DFT results

| formula | symmetry | system | theory | remark | result | measured |
|---|---|---|---|---|---|---|
| PbSnO3 | I4/mcm, no. 140 | (001) in-plane biaxial strain of -1.5% | r²SCAN | - | strain-induced change in total energy 5.639 meV/atom; mean in-plane stress σ∥ (positive = tensile) -4.216 GPa | - |
| Ba4Mg3Li | P4/mmm, no. 123 | - | PBEsol | - | bulk modulus 16 GPa | - |
| Na2CoSnSe4 | I-4 | - | r²SCAN | - | magnetic moment per atom 0.00 μB per atom | - |
| SnSSe | Ima2, no. 46 | 57% unlike-species pairs, Ima2 ordering | HSE06+D3(BJ) | - | theoretical band gap 2.65 eV | SnSSe (alloy, P-3m1): band gap = 1.59 eV (nanostructure, diffuse reflectance) |
| CrSn3 | I4/mmm, no. 139 | - | PET-OMat-S (machine-learned potential) | - | elastic stiffness c44 6.47 GPa; isotropic Poisson ratio (VRH) 0.413; polycrystalline longitudinal sound velocity 3.123 km s⁻¹; transverse acoustic velocity vT in polycrystalline form 1.204 km s⁻¹; θD from elastic constants 139.9 K | - |
| RePt3O6 | Cmmm | on the lattice of MnPt3O6 | r²SCAN | doubtful | average of the 8 shortest interatomic distances from the Re site 2.158 Å | - |
| GaBN2 | R3m, no. 160 | - | PET-OMAD-S (machine-learned potential) | - | volume per atom 8.6 Å³/atom | - |
| Fe6AlSi | P4/mmm, no. 123 | - | HSE06 | doubtful: it relaxed to a cell whose proportions differ from the given one's by over 8% | lowest ω_opt(Γ) (< 0 if imaginary) 148.9 cm⁻¹ | - |
| 4H-ZnS | - | - | optB88-vdW | - | theoretical band gap 2.13 eV | band gap = 3.85 eV (4H) |
| Ag2CdSiSTe3 | P1, no. 1 | 50% unlike-species pairs, P1 ordering | HSE06 | - | total energy minus that of the Cm configuration in which 67% of pairs are unlike 3.644 meV/atom | - |
| Ni2MnGa | I4/mmm, no. 139 | at 15 GPa | PBEsol+SOC | - | magnetic moment per atom 0.98 μB per atom | Ni2MnGa (Fm-3m) at ambient pressure: saturation moment per atom = 1.05 μB |
| CaYPd2Sn2 | P-3m1, no. 164 | - | rev-vdW-DF2 | - | E_form -0.75 eV/atom | - |